Calculated properties

Calculations on Zr2Mo2C3 in C2/m, no. 12 with r2SCAN+DMFT at 600 K with a fixed double counting, paramagnetic yield an energy gap from paramagnetic DMFT of 0.0 eV, a DMFT mass renormalization of 1.07, a highest DMFT-calculated instantaneous local moment along the quantization axis of 1.73 μB and a largest PM-state long-lived site magnetic moment along one axis calculated with DMFT of 0.09 μB.
With r2SCAN+rVV10, we obtain for K2GeAs2 in Ibam, no. 72 a shear modulus of 11 GPa and a Young's modulus of 28 GPa.
Experiment gives Sr2SnO4 (Cmce) an optical gap of 4.6 eV (roughly, at an unstated temperature, by optical absorption). With HSE06, we obtain for strontium orthostannate (Sr2SnO4) in P4_2/ncm, no. 138 a computed E_g of 4.64 eV.
Calculations on Sc2CoGe2 in C2/m with r2SCAN yield a cell volume per atom of 17.0 Å^3/atom.
Calculations on Li3Ho5S8 in I4/mmm, no. 139 with r2SCAN (remark: 4f moments left out) yield a total magnetic moment per atom of 0.00 Bohr magnetons per atom.
Calculations on SmCuO2 in R-3m with HSE06 (remark: 4f levels left out) yield a computed E_g of 3.80 eV.
Calculations on barium chlorate (Ba(ClO3)2) in Fdd2, no. 43 with r2SCAN yield a total magnetic moment per atom of 0.00 Bohr magnetons per atom.
With r2SCAN, we obtain for Fe4CoAl2 in R-3m, no. 166 a bulk modulus B of 156 GPa.
Calculations on CuAl2-type diiron boride with PBEsol yield a magnetization μ_0M (PBEsol) of 1.56 T.
With r2SCAN, we obtain for yttrium calcium oxyborate (Ca4YO(BO3)3) in Cm, no. 8 a total magnetic moment per atom of 0.00 Bohr magnetons per atom.
With r2SCAN, we obtain for Ba2MnO3 in C2/c, no. 15 a theoretical density of 6.00 g/cc, an energy relative to competing phases of -11 meV/atom and a cohesive energy (E_coh) of 5.19 eV per atom.
With r2SCAN+rVV10, we obtain for YSb3S6 in P2_1/m, no. 11 an E_form of -0.84 eV per atom.